CaAu5Ge2 in Immm by PBEsol -> ΔE_f -0.28 eV per atom
RbPO3 in P21/c by MACE-MPA-0 (machine-learned potential) -> ΔE_f -2.43 eV per atom; vs lab value: formation enthalpy -1237 kJ/mol (298.15 K, National Bureau of Standards evaluation of decomposition pressures)
Nb₂TiSi₂ in #127 by LDA (remark: doubtful: it includes the strain energy of another functional's geometry) -> ΔE_f -0.81 eV per atom
GaMnSi in #139 by r2SCAN+rVV10 -> ΔE_f -0.15 eV per atom
AlPt₆Ba₂P in #166 by SOGGA (remark: doubtful: it includes the strain energy of another functional's geometry) -> ΔE_f -0.73 eV per atom
HfS₂Cl₂ in #12, nanosheet, 1L by optB86b-vdW (remark: doubtful: it includes the strain energy of another functional's geometry) -> ΔE_f -1.52 eV per atom
Al₂PbSrO₆ in #225 by rSCAN -> ΔE_f -2.51 eV per atom
K₄RbCsBr₆ in #12 by PET-MAD-S 1.6 (machine-learned potential) -> ΔE_f -2.10 eV per atom
TaZr₂Se₅Te in #8, nanosheet, 1L by HSE06+D3(BJ) (remark: doubtful: it includes the strain energy of another functional's geometry) -> ΔE_f -1.02 eV per atom
NiCo₃Se₈ in #12 by TM (remark: doubtful: it includes the strain energy of another functional's geometry) -> ΔE_f -0.34 eV per atom
ZnIr₅Ta₄ in #123 by PET-OMat-S (machine-learned potential) -> ΔE_f -0.54 eV per atom
MnBa₂O₄ in #139 by HSE06 (remark: not the ground state; doubtful: it includes the strain energy of another functional's geometry) -> ΔE_f -2.36 eV per atom
InAgTe₂ in #4 by r2SCAN -> ΔE_f -0.34 eV per atom; vs lab value: InAgTe2 (I-42d): formation enthalpy -115 kJ/mol (at 298 K, by electromotive force measurements)
Al₂NiPtCo₂ in #99 by MACE-MPA-0 (machine-learned potential) -> ΔE_f -0.42 eV per atom
Hf8C3As2N3 in P-3m1 by PBEsol -> ΔE_f -1.37 eV per atom
Zn₃Ca₂Sr in #123 by PBEsol -> ΔE_f -0.18 eV per atom
CdBaOPo in #186 by HSE06 -> ΔE_f -1.54 eV per atom
ZrNi₂Ge₂ in #129 by LDA (remark: doubtful: it includes the strain energy of another functional's geometry) -> ΔE_f -0.64 eV per atom
Bi6Se4S2Te3 in Cm by r2SCAN+D3(BJ) -> ΔE_f -0.35 eV per atom
Nb₃Sr₄SbO₁₄ in #8 by SevenNet-l3i5 (machine-learned potential) -> ΔE_f -2.65 eV per atom
ZrScP₂ in #166 by OFR2 (remark: doubtful: it includes the strain energy of another functional's geometry) -> ΔE_f -1.55 eV per atom
Ba2MgP2 in Cmc21 by PET-OMat-S (machine-learned potential) -> ΔE_f -0.99 eV per atom
KAlTe2 in C2/c by HSE06 -> ΔE_f -0.92 eV per atom
Ta₂NbTi₅C₆ in #38 by PET-OMAD-S (machine-learned potential) -> ΔE_f -0.81 eV per atom